Calculated properties

Compound, Symmetry, Case, experiment, Functional, Result
iron germanide Fe₃Ge, Pm3̄m, -, "ordered moment 2.2 μB (for Fe, magnetization and Mossbauer spectroscopy)", r²SCAN+rVV10, N(E) within ~0.2 eV of EF 0.458 states/eV per atom; avg. Fermi velocity vF 4.875 10⁵ m/s; spin polarisation in the vicinity of the Fermi level 4.49 %; largest local magnetic moment (spin contribution) 2.617 Bohr magnetons
intermetallic Hf₅Ru₄Co, P4/mmm, -, -, r2SCAN, N(E) within ~0.2 eV of EF 0.370 states/eV per atom
Hf₃ZrNi₂Ge₂Si₂, Cm, -, -, BEEF-vdW, calculated band gap 0.00 eV
yttrium lutetium oxide YLuO₃, Cm, "N replacing O (N_O) (site 7 of 9), 1 in every 18 substituted", -, r2SCAN, total spin moment ms of the cell 1 Bohr magnetons; largest local magnetic moment (spin contribution) 0.670 Bohr magnetons